Simulation summary

formula	symmetry	system	expt.	functional	remark	resistivity ρ at 300 K [micro-ohm cm]
Hf2Si	I4/mcm	-	-	DFT (PBEsol)	doubtful	22.6
ordered Mo0.5W0.5C	P-6m2, No. 187	-	-	DFT (PBEsol)	-	9.6
Ti2InC (titanium indium carbide)	P6_3/mmc, No. 194	-	resistivity = 20 μΩ cm (polycrystal, 295 K)	DFT (PBEsol)	-	11.5
CaF2-type platinum dialuminide	-	-	-	DFT (PBEsol)	-	6.8
rock-salt lanthanum monosulfide	Fm-3m, No. 225	-	resistivity = 25 μΩ cm (295 K)	r2SCAN meta-GGA	-	18.2
Pd	Fm-3m	-	resistivity = 11 μΩ cm (bulk value)	DFT (PBEsol)	-	8.3
Rh-Mg compound RhMg	Pm-3m, No. 221	using the RhAl cell parameters	-	DFT (PBEsol)	-	3.6
Ir-Rh-Cu compound IrRhCu6	P-6m2, No. 187	-	-	DFT (PBEsol)	-	20.2
Na-Au compound NaAu2	Fd-3m, No. 227	-	-	DFT (PBEsol)	-	8.6
yttrium nickel borocarbide (YNi2B2C)	I4/mmm, No. 139	(001)-plane biaxial strain: -2%	unstrained YNi2B2C (I4/mmm): resistivity = 36 μΩ cm (single crystal, 300 K)	DFT (PBEsol)	-	32.0
ThCr2Si2-type YIr2Si2	-	-	-	DFT (PBEsol)	-	17.7
elemental silver (Ag)	Fm-3m, No. 225	-	resistivity = 1.6 μΩ cm (fcc, 293 K)	DFT (PBEsol)	-	1.6
WTiGe2Si2	P4mm	-	-	DFT (PBEsol)	-	18.2
Au	Fm-3m	at 8 GPa	Au (Fm-3m) at ambient pressure: resistivity = 2.19 μΩ cm (annealed)	r2SCAN meta-GGA	-	2.1
Ru2CuAl	I-4m2	-	-	DFT (PBEsol)	-	62.9
lutetium diboride (LuB2)	P6/mmm, No. 191	using the MgB2 cell parameters	-	r2SCAN meta-GGA	-	6.7